{"compound": "Cu2MgSiSe3S", "space_group": "Pmn21", "method": "r2SCAN+rVV10", "ΔHf [eV atom⁻¹]": -0.68}
{"compound": "La2MgTiO6 (lanthanum magnesium titanate)", "space_group": "P2_1/c", "method": "r2SCAN+U", "volume per atom [Å³/atom]": 12.2, "observed": "volume 12.10 Å³/atom (diffraction)"}
{"compound": "InP (indium phosphide)", "method": "a search for surface states (r2SCAN+rVV10)", "calculated surface electronic gap from a semilocal exchange-correlation functional [eV]": 1.06}
{"compound": "La4Ti3O12", "space_group": "R-3", "method": "DFT (r2SCAN)", "ΔHf [eV atom⁻¹]": -3.66}
{"compound": "ScRhTe", "space_group": "F-43m", "method": "hybrid DFT (HSE06)", "calculated electronic band gap [eV]": 0.99}
{"compound": "A-site-ordered perovskite YCu3Mn4O12", "space_group": "Im-3", "method": "DFT (r2SCAN)", "maximum magnetic moment on an individual atom [μB]": 2.71, "μ_0M_s [T]": 0.62, "unsigned degree of spin polarisation at EF [%]": 100, "min(E_non-FM) − EFM [meV per magnetic atom]": -85, "observed": "saturation moment per atom 0.47 μB"}
{"compound": "wurtzite-derived Zn3WN4", "method": "DD-RSH-CAM with spin-orbit coupling", "calculated electronic band gap [eV]": 4.19, "observed": "band gap 4.0 eV (powder, diffuse reflectance)"}
{"compound": "Sc3IrAl3Si2", "space_group": "P-62m", "method": "DFT (r2SCAN)", "volume per atom [Å³/atom]": 17.1}
{"compound": "LiCu2Si", "space_group": "Fm-3m", "method": "DFT (r2SCAN)", "minimum anti-site pair energy [eV]": 0.56}
{"compound": "CaNb4O11", "space_group": "P6_322", "method": "DFT (r2SCAN)", "magnetization M [μB/atom]": 0.00}
{"compound": "Zr23S32", "space_group": "P1", "method": "DFT (r2SCAN)", "magnetization M [μB/atom]": 0.00}
{"compound": "Be2Sn2AsP3", "space_group": "C2", "system": "Si atom occupying a P lattice site (SiP)", "method": "the study of a defect (r2SCAN, against HSE06's band edges)", "energy of formation of the defect with the Fermi energy at the gap centre, in the growth limit that favours it [eV]": 1.78}
{"compound": "AgCuInAlTe4", "space_group": "I-4", "system": "(102) facet", "method": "r2SCAN+rVV10", "surface energy γ [J/m²]": 0.49}
{"compound": "InSiSe3", "space_group": "R-3", "method": "DFT (r2SCAN)", "Eb (hydrogenic donor) [meV]": 21.4, "aB* of a hydrogen-like donor [Å]": 30.1, "total (electronic + ionic) dielectric constant ε0 for screening of a point charge": 11.4}
{"compound": "cubic antiperovskite Ca3AuN", "system": "neutral N vacancy (VN), nitrogen-rich environment", "method": "DFT (r2SCAN)", "ΔEf [eV]": 2.37}
{"compound": "Zr4BN", "space_group": "R-3m", "method": "DFT (r2SCAN)", "magnetization M [μB/atom]": 0.00}
{"compound": "Dy2PtAl4Si2", "space_group": "I4/mmm", "system": "(103) facet", "method": "DFT (r2SCAN)", "E_vac − EF [eV]": 3.19}
{"compound": "Ga5Pb", "space_group": "Cmmm", "method": "DFT (r2SCAN)", "magnetization M [μB/atom]": 0.00}
{"compound": "Hg2CdSeS2", "space_group": "Cm", "method": "DFT (r2SCAN)", "density ρ [g/cm^3]": 6.75, "energy relative to competing phases [meV atom⁻¹]": 27, "E_coh per atom [eV atom⁻¹]": 2.15}
{"compound": "TlHoTe2", "space_group": "R-3m", "system": "start: r²SCAN", "method": "G0W0@r2SCAN", "remark": "4f levels left out", "lowest direct r2SCAN+G0W0 bandgap [eV]": 2.47, "difference between the direct and fundamental band gaps (G0W0 from r2SCAN) [eV]": 0.98}
{"compound": "BaAu2Ga2", "space_group": "Pnma", "system": "(302) facet", "method": "DFT (r2SCAN)", "surface energy γ [J/m²]": 0.68}
{"compound": "Cu12PdO4(PO4)3", "space_group": "Cm", "method": "DFT (r2SCAN)", "density ρ [g/cm^3]": 5.40, "energy relative to competing phases [meV atom⁻¹]": 167, "E_coh per atom [eV atom⁻¹]": 4.38, "DOS at the Fermi level [per eV per atom]": 0.36}
{"compound": "Sr3WO6", "space_group": "R-3", "method": "hybrid DFT (HSE06)", "calculated electronic band gap [eV]": 4.75}
{"compound": "CsAuTe2Se", "space_group": "C2/c", "system": "(001) facet", "method": "the study of adsorption in HSE06 (starting from r2SCAN+rVV10's structures)", "remark": "at this coverage", "adsorption energy E_ads of H at the HSE06 level [eV]": 0.56}
{"compound": "Mg2SeS", "space_group": "P-4m2", "method": "DFT (r2SCAN)", "Eb (hydrogenic donor) [meV]": 102.5, "aB* of a hydrogen-like donor [Å]": 11.0, "total (electronic + ionic) dielectric constant ε0 for screening of a point charge": 6.5}
{"compound": "Y2Ni9Ga", "space_group": "Cmmm", "method": "DFT (r2SCAN)", "volume per atom [Å³/atom]": 13.5}
{"compound": "AgSbS", "space_group": "Pnma", "system": "neutral Ag vacancy (VAg), silver-rich environment", "method": "r2SCAN+rVV10", "ΔEf [eV]": 0.23}
{"compound": "CuSe2 (copper diselenide)", "space_group": "Pa-3", "system": "(100) facet", "method": "DFT (r2SCAN)", "ΔE_ads of undissociated H2O at the r²SCAN level [eV]": -0.33}
{"compound": "Chevrel phase CaMo6S8", "system": "(10-11) facet", "method": "DFT (r2SCAN)", "E_vac − EF [eV]": 4.62}
{"compound": "Ag2HgSiTe4", "space_group": "I-42m", "system": "(001) surface", "method": "the study of adsorption in HSE06 (starting from r2SCAN+rVV10's structures)", "adsorption energy E_ads of O at the HSE06 level [eV]": 0.95, "adsorption energy E_ads of S at the HSE06 level [eV]": 1.03, "E_ads(O) − E_ads(S) (HSE06) [eV]": -0.09}
{"compound": "beta-thallium(I) orthovanadate", "method": "hybrid DFT (HSE06)", "calculated electronic band gap [eV]": 3.57}
{"compound": "KCuF4", "space_group": "I4/mcm", "method": "r2SCAN+U", "volume per atom [Å³/atom]": 15.3}